DFT results

orthorhombic titanium(IV) oxide (Pnma), (001) surface, film thickness 13.6 Å
functional: PBE
VBM depth below vacuum: 6.58 eV
measured: TiO2 (P42/mnm): ionisation energy 7.57 eV (single crystal, (001) face, UPS work function plus XPS valence-band edge)

SnGeSeTe (Pm), sheet, 2 layers
functional: rev-vdW-DF2
remark: doubtful
VBM depth below vacuum: 3.75 eV

ε-Bi2O3 (Pccn), (001) surface, 8.4 Å film
functional: PBE
VBM depth below vacuum: 6.35 eV

monoclinic Sr2MgB2O6 (C2/m), (100) surface, film thickness 3.9 Å
functional: RPBE
VBM depth below vacuum: 3.54 eV